Calculated properties

Calculations on FeCo₂In₂Ga₂ (Fmmm) with DFT (LDA) yield a largest spin moment on one atom of 0.000 μB.
With r²SCAN+D3(BJ)-ATM, we obtain for Rb₄RuO₄ (C2/m) a largest spin moment on one atom of 1.125 μB.
With mBJ, we obtain for LaMnSbO₆ (P312) (-2% (101̄0) biaxial strain) a largest spin moment on one atom of 2.561 μB.
With DFT (LDA), we obtain for MnZn3Te4 (P-42m) (-0.8% biaxial strain in the (110) plane) a largest spin moment on one atom of 4.645 μB.
Calculations on RbNa2Ce3S6 (C2/m) with DFT-HSE06 yield a largest spin moment on one atom of 0.982 μB.
Calculations on Mn₄S₃Se (Cm) with TASK (remark: not the ground state) yield a largest spin moment on one atom of 4.577 μB.
With HISS, we obtain for Li₃CeBi₂ (P3̄m1) (-1.5% (101̄0) biaxial strain) a largest spin moment on one atom of 1.006 μB, an energy relative to the unstrained cell of 3.153 meV/atom and a mean in-plane stress, positive in tension of -1.422 GPa.
Calculations on Mn₄HgSTe₄ (R3m) with DFT-r2SCAN (remark: not the ground state) yield a largest spin moment on one atom of 4.626 μB.
Calculations on MgFe₂O₃ (Immm) with DFT-HSE06 yield a largest spin moment on one atom of 3.624 μB.
With TASK, we obtain for Ba₂SrMn₂O₈ (R3̄m) (+1.5% (0001) biaxial strain) a largest spin moment on one atom of 1.890 μB.
With mBJ, we obtain for ZrVI6 (P-31m) (at 2 GPa) (remark: not the ground state) a largest spin moment on one atom of 1.474 μB.
With r²SCAN+rVV10, we obtain for Cd3Mn3Se4Te2 (P3m1) (on the lattice of Mg3Mn3Se4Te2) a largest spin moment on one atom of 4.490 μB.
Calculations on Mn₂GeTe₄ (I4̄2m) with DFT (LDA) yield a largest spin moment on one atom of 4.253 μB.
With DFT-r2SCAN, we obtain for Sr₂CoZnO₂Se₂ (P3m1) (-0.5% uniaxial deformation along [112̄0]) (remark: not the ground state) a largest spin moment on one atom of 2.337 μB, an energy relative to the unstrained cell of 0.135 meV/atom and a uniaxial stress, positive in tension of -0.423 GPa.
With DFT-PBEsol, we obtain for Ba₂GdSbO₆ (Fm3̄m) a largest spin moment on one atom of 6.747 μB.
With rVV10, we obtain for NdHI₂ (P6₃/mmc) (applied [112̄0]–[0001] shear of +2.25%) a largest spin moment on one atom of 2.897 μB and a shear stress of 0.177 GPa.
With DFT-r2SCAN, we obtain for TiCu₇ (Fm3̄m) (at the lattice parameters of TiIr₇) (remark: doubtful) a largest spin moment on one atom of 1.158 μB.
With DFT-HSE06, we obtain for La₂InFeO₆ (R3̄) (at the lattice parameters of La₂GaFeO₆) a largest spin moment on one atom of 4.116 μB.
Calculations on GdVO₄ (P4/nbm) (-2% uniaxial deformation along [110]) with HISS yield a largest spin moment on one atom of 6.951 μB, an energy relative to the unstrained cell of 2.394 meV/atom and a uniaxial stress, positive in tension of -3.223 GPa.
With DFT-HSE06, we obtain for LaNiO₄ (P1̄) (+2% strain along the [001] axis, no transverse cell relaxation) a largest spin moment on one atom of 0.906 μB, an energy relative to the unstrained cell of 3.336 meV/atom and a uniaxial stress, positive in tension of 4.147 GPa.
Calculations on La₂GaFeO₆ (R3̄) with LDA+U (remark: not the ground state) yield a largest spin moment on one atom of 4.141 μB.
Calculations on ilmenite-type NaMnCl₃ with DFT (LDA) yield a largest spin moment on one atom of 4.529 μB.
Calculations on CeAgGe (P63mc) with DFT-r2SCAN yield a largest spin moment on one atom of 0.992 μB. Experimentally, CeAgGe (P63mc) has an ordered moment of 1.6 μB (for Ce, neutron powder diffraction).
With PBEsol+U, we obtain for Fr₂MoOI₅ (I4mm) (-1.5% uniaxial deformation along [110]) (remark: not the ground state) a largest spin moment on one atom of 1.048 μB.
With r²SCAN+SOC, we obtain for CuNiO₂ (C2/m) (remark: doubtful) a largest spin moment on one atom of 1.528 μB and a largest orbital moment on one atom, in size of 0.075 μB.
With PBEsol+SOC, we obtain for BaMn₂Bi₂ (I4/mmm) a largest spin moment on one atom of 3.882 μB and a largest orbital moment on one atom, in size of 0.096 μB. Experimentally, BaMn2Bi2 (I4/mmm) has an ordered moment of 3.83 μB (for Mn, at 4 K, by neutron diffraction, on a single crystal).
With vdW-DF-C09, we obtain for Mo₂OF₈ (C2/m) a largest spin moment on one atom of 0.757 μB.
Calculations on GdGa₃O₆ (R3) (+1.2% uniaxial deformation along [0001]) with DFT-HSE06 yield a largest spin moment on one atom of 6.912 μB, an energy relative to the unstrained cell of 1.036 meV/atom and a uniaxial stress, positive in tension of 2.578 GPa.
With DFT-r2SCAN, we obtain for SrCu₃O₄ (Cmmm) (-1.5% strain along the [010] axis, no transverse cell relaxation) a largest spin moment on one atom of 0.571 μB, an energy relative to the unstrained cell of 3.259 meV/atom and a uniaxial stress, positive in tension of -5.294 GPa.
With r²SCAN+rVV10, we obtain for Cs2SrMnI6 (Fm-3m) a largest spin moment on one atom of 4.617 μB.
Calculations on PtMnSe₄ (P2/m) with r²SCAN+rVV10 (remark: not the ground state) yield a largest spin moment on one atom of 3.479 μB.
With r²SCAN+D4, we obtain for CuC₂N₂O₂ (P1̄) (remark: not the ground state) a largest spin moment on one atom of 0.687 μB.